First-principles data

DFT-r2SCAN run on Y2AlGe2 (Immm) finished: density = 5.44 g/cm3, energy relative to the most stable decomposition products = 5 meV atom⁻¹, energy of cohesion = 4.74 eV atom⁻¹, N(E_F) = 0.50 per eV per atom
DFT-r2SCAN run on monoclinic Y2Ba2O5 (C2/m, #12) finished: K_0 = 107 GPa
DFT-r2SCAN run on monoclinic Be2PCl (Cc, #9) finished: density = 1.92 g/cm3, energy of cohesion = 3.76 eV atom⁻¹
DD-RSH-CAM with spin-orbit coupling run on tetragonal WBa2O5 (P4mm, #99) finished: theoretical energy gap = 6.1 eV; vs measured: WBa2O5 (Pnma): band gap = 3.9 eV (powder, UV-vis diffuse reflectance)
r2SCANh, of the electrons alone, at long wavelengths run on Pb2Bi2Ti4O13 (Imm2) finished: refractive index anisotropy (Δn) = 0.133, refractive index n = 2.562
G0W0@r2SCAN run on cubic W3Nb (Pm-3n, #223) finished: G0W0 quasiparticle lifetime of electrons 2 eV above the Fermi level = 12.1 fs, electron λ_inel (2 eV, G₀W₀) = 4.7 nm, electron λ_inel (5 eV, G₀W₀) = 0.8 nm, G0W0 hole lifetime at 2 eV = 6.7 fs, hole λ_inel (2 eV, G₀W₀) = 1.6 nm
HSE06 with spin-orbit coupling where it matters, over all directions run on CuSi2P3 (P31), carriers: electrons finished: effective mass of electrons = 0.37 m₀
DFT-r2SCAN run on tetragonal NiFeZr2Sb2 (I-42d, #122) finished: density = 7.95 g/cm3, energy of cohesion = 4.98 eV atom⁻¹
DFT-r2SCAN run on monoclinic Be10Mn4MgAs10 (C2/m, #12) finished: V/N = 16 Å^3/atom
Boltzmann equation in PET-MAD, on a structure that the potential relaxed and DFT didn't run on orthorhombic HfO2 (Pbcn, #60), temperature: 300, grain: 20 finished: proportion of lattice thermal conductivity due to interband phonon tunnelling at 300 K (Boltzmann transport, machine-learned interatomic potential) = 5.00 %, 4-phonon scattering normalised by total scattering for heat-transporting modes at 300 K (phonon Boltzmann equation, MLFF) = 4.0 %, κ-weighted median phonon MFP (MLIP, BTE, 300 K) = 51.9 nm, aa component of the lattice thermal conductivity tensor at 300 K (phonon Boltzmann equation, ML interatomic potential) = 10.80 W/m·K, BTE-calculated LTC along the b axis at 300 K using a machine-learning force field (MLFF) = 11.06 W/m·K, c-axis lattice thermal conductivity at 300 K from the Boltzmann transport equation with a machine-learned potential = 10.02 W/m·K; vs measured: HfO2 (monoclinic, P21/c): thermal conductivity = 1.14 W/(m K); HfO2 (phase not stated): thermal conductivity = 1.14 W/(m K) (298 to 698 K)
DFT-r2SCAN run on monoclinic Sn2Mn3Li3 (C2/m, #12) finished: largest atomic magnetic moment = 4.09 Bohr magnetons, net magnetization = 0.29 T, Fermi-level spin polarization magnitude = 48 %, energy gain of the FM state over the most stable alternative spin configuration = -179 meV per magnetic atom
DFT-HSE06 run on monoclinic MgAg2GeTe4 (Pc, #7) finished: theoretical energy gap = 1.3 eV
DFT-r2SCAN run on orthorhombic Tc4MoSi3 (Cmcm, #63), (001) facet finished: surface energy per unit area = 2.1 J m-2
DFT-r2SCAN run on cubic TmCaS2 (Fd-3m, #227) finished: density = 5.36 g/cm3, energy relative to the most stable decomposition products = 15 meV atom⁻¹, N(E_F) = 0.32 per eV per atom
DFT-r2SCAN run on Ge7Se (C2/m), (100) surface finished: ionisation energy = 4.7 eV
DFT-r2SCAN run on Ba2C6N (P-3m1) finished: rigidity modulus = 60 GPa, Young's modulus of elasticity = 153 GPa